First-principles data

Q: What does PET-MAD-S 1.6 (machine-learned potential) give for cubic Sn₂CaSrO₆ (space group #225) (at 7.5 GPa)?
A: The mean atomic volume is 13 A^3/atom.

Experimentally, Al2SiO5 (Pnnm) has a volume of 10.70 Å³/atom (298 K, diffraction).
Q: What does MACE-MPA-0+D3(BJ) (machine-learned potential) give for andalusite (Al₂SiO₅)?
A: The mean atomic volume is 11 A^3/atom.